We ran MACE-MPA-0 (machine-learned potential) on LaYCdZn (P4mm) and found that its lowest optical phonon at the zone centre (negative if imaginary) is 70.85 cm⁻¹. When alpha-lead(IV) oxide (Pbcn, #60) is calculated with DFT-r2SCAN, the lowest optical phonon at the zone centre (negative if imaginary) is 82.59 cm⁻¹. When Y3Sc2GaN6 (P4/mmm, #123) is calculated with PET-MAD-S 1.6 (machine-learned potential), the lowest optical phonon at the zone centre (negative if imaginary) is -236.3 cm⁻¹. We ran DFT-HSE06 on Hg2Mg2Se3Te (P-4m2, #115) and found that its lowest optical phonon at the zone centre (negative if imaginary) is 18.92 cm⁻¹. We ran PBEsol+D3 on rock-salt MgSe (Fm-3m) (+5.4% shear strain between [110] and [001]) and found that its lowest optical phonon at the zone centre (negative if imaginary) is 195.4 cm⁻¹. We ran DFT-PBEsol on InGa4As2Sb3 (Imm2) (+2% biaxial strain in the (001) plane) and found that its lowest optical phonon at the zone centre (negative if imaginary) is 41.96 cm⁻¹. We ran vdW-DF3-opt2 on NaHf2N3 (P-3m1, #164) (biaxial ε∥ = -0.5%, (0001) plane) and found that its lowest optical phonon at the zone centre (negative if imaginary) is 70.01 cm⁻¹. When BaNi3Ag2 (P6/mmm, #191) (lattice parameters set to BaPt3Ag2 values) is calculated with MACE-MPA-0 (machine-learned potential), the lowest optical phonon at the zone centre (negative if imaginary) is 39.88 cm⁻¹. When Sn2Se (P63/mmc, #194) is calculated with optB88-vdW, the lowest optical phonon at the zone centre (negative if imaginary) is -90.42 cm⁻¹. We ran DFT-r2SCAN on Cd2HgTe3 (Imm2, #44) and found that its lowest optical phonon at the zone centre (negative if imaginary) is 24.90 cm⁻¹, its mean lattice thermal conductivity at 300 K is 1.529 W/(m K) and its mean lattice thermal conductivity at 300 K with a single isotope of each element is 1.535 W/(m K). When ZnTlAs3O6 (R3) is calculated with HSE03, the lowest optical phonon at the zone centre (negative if imaginary) is 34.01 cm⁻¹. When CdGePAs (I212121) is calculated with DFT (LDA), the lowest optical phonon at the zone centre (negative if imaginary) is 51.22 cm⁻¹. When Mg2Ru3In (Cmmm) is calculated with DFT-PBEsol, the lowest optical phonon at the zone centre (negative if imaginary) is -104.7 cm⁻¹. When magnesium orthosilicate (Mg2SiO4) (Fd-3m, #227) (biaxial ε∥ = -2.4%, (001) plane) is calculated with DFT-PBEsol, the lowest optical phonon at the zone centre (negative if imaginary) is 194.9 cm⁻¹, the mean electronic relative permittivity is 3.095, the long-wavelength refractive index (mean over directions) is 1.759 and the birefringence (extraordinary less ordinary index) is 0.018. Measurements on unstrained Mg2SiO4 (forsterite, Pnma) find a size of the birefringence of 0.035 (at 589 nm, gamma minus alpha). Measurements on unstrained Mg2SiO4 (olivine) find a refractive index of 1.651 (at 589 nm, mean index). When Cd2Zn2S3Se (P3m1, #156) is calculated with PET-OMat-S (machine-learned potential), the lowest optical phonon at the zone centre (negative if imaginary) is 29.30 cm⁻¹, the mean lattice thermal conductivity at 300 K is 3.898 W/(m K), the lattice thermal conductivity across the c axis at 300 K is 4.228 W/(m K), the lattice thermal conductivity along the c axis at 300 K is 3.239 W/(m K) and the mean lattice thermal conductivity at 300 K with a single isotope of each element is 3.981 W/(m K). When TiSn2S3Se3 (P3m1, #156) is calculated with r²SCAN+D3(BJ), the lowest optical phonon at the zone centre (negative if imaginary) is 20.14 cm⁻¹. We ran PET-MAD-S 1.6 (machine-learned potential) on CuAlSTe (I212121, #24) and found that its lowest optical phonon at the zone centre (negative if imaginary) is 54.58 cm⁻¹. When LuAsS2 (Cm) is calculated with PET-MAD-S 1.6+D3(BJ) (machine-learned potential), the lowest optical phonon at the zone centre (negative if imaginary) is 57.82 cm⁻¹. We ran DFT-r2SCAN on aluminum monoxycarbide (Al2CO) (I-42d, #122) and found that its lowest optical phonon at the zone centre (negative if imaginary) is 277.2 cm⁻¹, its mean lattice thermal conductivity at 300 K is 42.16 W/(m K), its lattice thermal conductivity across the c axis at 300 K is 39.64 W/(m K), its lattice thermal conductivity along the c axis at 300 K is 47.19 W/(m K) and its mean lattice thermal conductivity at 300 K with a single isotope of each element is 42.23 W/(m K). We ran DFT-PBEsol on MgCdZnS3 (Imm2, #44) and found that its lowest optical phonon at the zone centre (negative if imaginary) is 58.44 cm⁻¹, its mean electronic relative permittivity is 5.421, its mean lattice thermal conductivity at 300 K is 9.833 W/(m K), its mean lattice thermal conductivity at 300 K with a single isotope of each element is 10.17 W/(m K) and its long-wavelength refractive index (mean over directions) is 2.328. We ran SevenNet-0 (machine-learned potential) on BeZn3S4 (Amm2, #38) and found that its lowest optical phonon at the zone centre (negative if imaginary) is 77.92 cm⁻¹. When Mg4HgO5 (I4/m, #87) is calculated with SevenNet-0 (machine-learned potential), the lowest optical phonon at the zone centre (negative if imaginary) is 103.8 cm⁻¹. When InGa3P2As2 (Amm2, #38) is calculated with DFT-HSE06, the lowest optical phonon at the zone centre (negative if imaginary) is 60.95 cm⁻¹. We ran DFT-PBEsol on Mg5Sn3Se8 (R-3m, #166) and found that its lowest optical phonon at the zone centre (negative if imaginary) is 53.65 cm⁻¹. When thiophosphoryl trifluoride (PSF3) (Pmn21, #31) (under 1.5 GPa) is calculated with PBEsol+D3, the lowest optical phonon at the zone centre (negative if imaginary) is 61.60 cm⁻¹. When Li4RaSb2 (R-3m, #166) ((0001) biaxial strain, ε∥ = +1%, ε⊥ = 0) is calculated with HSEsol, the lowest optical phonon at the zone centre (negative if imaginary) is 60.50 cm⁻¹. When Ca2Pd3As (R-3m, #166) is calculated with SevenNet-l3i5 (machine-learned potential), the lowest optical phonon at the zone centre (negative if imaginary) is 49.85 cm⁻¹. When V2GeC (P63/mmc) is calculated with DFT-HSE06, the lowest optical phonon at the zone centre (negative if imaginary) is 129.4 cm⁻¹. We ran DFT-PBEsol on KGeP (P3m1, #156) (remark: doubtful: two programs disagree under PBEsol) and found that its lowest optical phonon at the zone centre (negative if imaginary) is 98.20 cm⁻¹. When AlB3N4 (P-4m2, #115) is calculated with DFT-r2SCAN, the lowest optical phonon at the zone centre (negative if imaginary) is 293.2 cm⁻¹. When SrAg2PbGe (Imm2, #44) is calculated with DFT-r2SCAN, the lowest optical phonon at the zone centre (negative if imaginary) is 56.16 cm⁻¹. When YVO4 (I41/amd) (at 6 GPa) is calculated with DFT-r2SCAN, the lowest optical phonon at the zone centre (negative if imaginary) is 39.43 cm⁻¹, the mean lattice thermal conductivity at 300 K is 7.695 W/(m K), the lattice thermal conductivity across the c axis at 300 K is 7.275 W/(m K), the lattice thermal conductivity along the c axis at 300 K is 8.534 W/(m K) and the mean lattice thermal conductivity at 300 K with a single isotope of each element is 7.700 W/(m K). When YVO4 (I41/amd) is measured, the thermal conductivity is 9.5 W/(m K) (single crystal, along c, undoped, approximate literature average). When YVO4 (I41/amd) at ambient pressure is measured, the thermal conductivity is 8.9 W/(m K) (in the basal plane, 295 K, quasi-one-dimensional flash method) and the thermal conductivity is 12.1 W/(m K) (along c, 295 K, quasi-one-dimensional flash method).